Calculated properties

Formula & Symmetry & Functional & Result & lab value \\
\hline
CaBa2SeO6 & Fm-3m & DFT-r2SCAN & calculated minimum vertical gap between the valence and conduction bands 3.07 eV & - \\
RhYBa3O6 & R-3c & DFT-r2SCAN & calculated minimum vertical gap between the valence and conduction bands 2.58 eV & - \\
Na4SnO3 & Cc & DFT-r2SCAN & calculated minimum vertical gap between the valence and conduction bands 2.28 eV; calculated band gap in the presence of spin-orbit coupling 2.13 eV & - \\
Mg3Ba2F10 & C2/m & DFT-r2SCAN & calculated minimum vertical gap between the valence and conduction bands 8.23 eV & - \\
Cs2ThAs2O8 & I41/amd & DFT-r2SCAN & calculated minimum vertical gap between the valence and conduction bands 4.53 eV; calculated band gap in the presence of spin-orbit coupling 4.35 eV & - \\
SnAlAgSe4 & I-4 & r2SCAN+rVV10 & calculated minimum vertical gap between the valence and conduction bands 1.55 eV; calculated band gap in the presence of spin-orbit coupling 1.46 eV & SnAlAgSe4 (tetragonal): band gap 1.85 eV \\
Li2VO9S2 & I4cm & r2SCAN+U & calculated minimum vertical gap between the valence and conduction bands 3.05 eV & - \\
silver gallium sulfide & Pna21 & DFT-r2SCAN & calculated minimum vertical gap between the valence and conduction bands 1.71 eV & AgGaS2 (Pna21): band gap 2.7 eV (nanostructure, 295 K, optical absorption) \\